Formula	Space group	System	measured	Method	Computed bandgap [eV]
trigonal PdTeSe	#164	4 + 4 superlattice	-	HSEsol	0.00
Cr3Sn	P63/mmc	-	-	hybrid DFT (HSE06)	0.00
monoclinic SnSe	#11	-	SnSe (orthorhombic distorted rock salt): band gap 0.9 eV (300 K, indirect)	N12-SX	0.62
tetragonal ZnGa₂Se₂S₂	#111	2 + 2 superlattice	-	CAM-B3LYP	5.10
HfZrFe7	C2/m	2 + 2 superlattice	-	DFT (PBEsol)	0.00
orthorhombic Cu₂CdGeSe₂S₂	#42	1 + 1 superlattice	-	hybrid DFT (HSE06)	1.30
tetragonal Ba₂ZrTiO₆	#123	1 + 1 superlattice	Ba2ZrTiO6 (alloy, Pm-3m): band gap 3.3 eV (diffuse reflectance)	PBEsol0	4.00
monoclinic Si₂Ge₂N₄SO	#8	1 + 1 superlattice	-	GW (G0W0 from HSE06)	5.94